According to r²SCAN+U, LiMnW2O8 in C2/c, #15 has a shear modulus of 55 GPa and a Young's modulus of 144 GPa.

At the r²SCAN+rVV10 level, the (001) surface of InSbSe in Pm shows a semilocal electron affinity of 4.23 eV and a semilocal ionisation energy of 5.26 eV.

At the r²SCAN+rVV10 level, Hg8Cd7TiTe8S8 in P1 (remark: the magnetic order is undecided) shows a net moment of 0.06 μB/atom.

According to r2SCAN, a dilute solid solution of gallium in UGe2 in Cmmm, #65 has a heat of solution of Ga of -0.24 eV, a heat of solution of Ga at saturation of 0.30 eV, a change of volume by one atom of Ga of 0.0 Å³ and an excess of the heat at saturation over that from the element of 0.54 eV.

At the r²SCAN+rVV10 level, MnReF6 in R-3 shows a largest atomic moment of 4.19 μB and a magnetisation of 0.22 T.

At the r2SCAN level, a (100) slab of Be8AlSn7As16 in I-4, #82 shows a surface energy of 0.85 J/m2.

At the r²SCAN+rVV10 level, SrMg4Ag2 in P4_2/mnm, #136 shows an energy of formation of -0.18 eV/atom.

According to HSE06, Mg2SnS4 in Pnma has a calculated least direct gap of 3.25 eV. Experiment gives it a band gap of 2.05 eV (orthorhombic, approximate).

According to r2SCAN, Ba2Sn3S8 in C2/m, #12 has an energy of formation of -1.08 eV/atom.

At the HSE06 level, cubic PbTiO3 shows an energy of formation of -2.33 eV/atom. As measured, PbTiO3 (tetragonal, P4mm) has a formation enthalpy of -1145.2 kJ/mol (298 K).

At the r2SCAN level, Hf2TcGa2 in P4/mbm, #127 shows a volume of 17.1 Å³/atom.

According to r2SCAN, a (111) slab of Ti in P4_132, #213 has a surface energy of 1.93 J/m2. Experiment gives Ti (phase not stated) a mean surface energy of 1.7 J/m² (high temperature, printed temperature unit doubtful).

According to r²SCAN+rVV10, orthorhombic Sb2Se3 in Pnma has a bulk modulus of 26 GPa. When it is measured, the bulk modulus is 32.7 GPa (powder, pressure-volume equation of state).

At the RPBE level, a (110) slab of B2 RuGa (remark: on (110), next to Ru) shows a barrier to splitting gaseous H2O in RPBE of 0.73 eV, a barrier to splitting adsorbed H2O in RPBE of 0.87 eV, a transition-state energy for splitting H2O in RPBE of 0.73 eV and an energy of H2O's fragments side by side in RPBE of 0.13 eV.

According to PBEsol, CaLu2O4 in Pnma has a net moment of 0.00 μB/atom.

At the r2SCAN level, a (001) slab of BaCu9Ge4 in I4/mcm, #140 shows a work function of 2.91 eV.

At the HSE06 level, Mg3Ga2S6 in R3, #146 shows a calculated least direct gap of 3.21 eV.

According to HSE06, Cu2SiTe3 in Cc, #9 has a calculated least direct gap of 1.00 eV.

At the r²SCAN+rVV10 level, ordered Rb0.5K0.5Te in P-62m, #189 shows a volume of 44.4 Å³/atom.

At the r2SCAN level, TaNb2C2 in R-3m, #166 shows a density of 10.07 g/cm³, an energy above competing phases of 31 meV/atom, a cohesive energy of 7.86 eV/atom and a states at Fermi level of 0.32 per eV per atom.

According to r2SCAN, a (211) slab of Li2Mg2Ag5 in P-1, #2 has a work function of 4.02 eV.

At the r2SCAN level, Tl2AsSe in P4/mmm, #123 shows a density of 9.05 g/cm³, an energy above competing phases of 247 meV/atom, a cohesive energy of 2.48 eV/atom and a states at Fermi level of 0.37 per eV per atom.

At the HSE06 level, ZrAl8C7 in R-3m, #166 shows a calculated least direct gap of 1.16 eV, a calculated band gap with spin-orbit coupling of 0.41 eV, a density of 3.50 g/cm³ and an energy above competing phases of 13 meV/atom.

According to r2SCAN, Pt5Ga3 in Cmmm, #65 has a shear modulus of 54 GPa and a Young's modulus of 149 GPa.

At the r²SCAN+rVV10 level, a (105) slab of Sc3As2Se in Immm, #71 shows a surface energy of 1.03 J/m2.

At the r2SCAN level, quartz-type GeO2 shows a shear modulus of 27 GPa and a Young's modulus of 67 GPa. Experiment gives GeO2 (amorphous) a shear modulus of 18 GPa. Experiment gives GeO2 (amorphous, vitreous) a Young's modulus of 43.3 GPa (298 K).

According to the study of adsorption in HSE06 (starting from r²SCAN's structures), the (2-1-12) surface of YTiSbO6 in P312 has an adsorption energy of H2O by HSE06 of -1.17 eV, an adsorption energy of NH3 by HSE06 of -1.41 eV and an adsorption energy of H2O less that of NH3 by HSE06 of 0.24 eV.

According to r2SCAN, a (10-10) slab of langasite-type Ca3Ga3NbSi2O14 has an ionization energy of 6.73 eV.

According to r2SCAN, a (0001) slab of Sr2La2O5 in R-3m, #166 has an adsorption energy of H2O of -0.54 eV.

At the r²SCAN+rVV10 level, Ti(NO3)4 in P2_1/c, #14 shows a net moment of 0.00 μB/atom.

At the an NMR calculation (GIPAW in r²SCAN-L) level, GaV3O9 in C2/c, #15 (element: O) shows a largest span of ¹⁷O's shielding of 972 ppm.

At the band alignment in G0W0 (on r²SCAN's bands) level, a (001) slab of ordered LaSe1.75S0.25 in P1, #1 shows an ionisation energy by G0W0 at the most stable face of 5.66 eV and an electron affinity by G0W0 of 4.87 eV.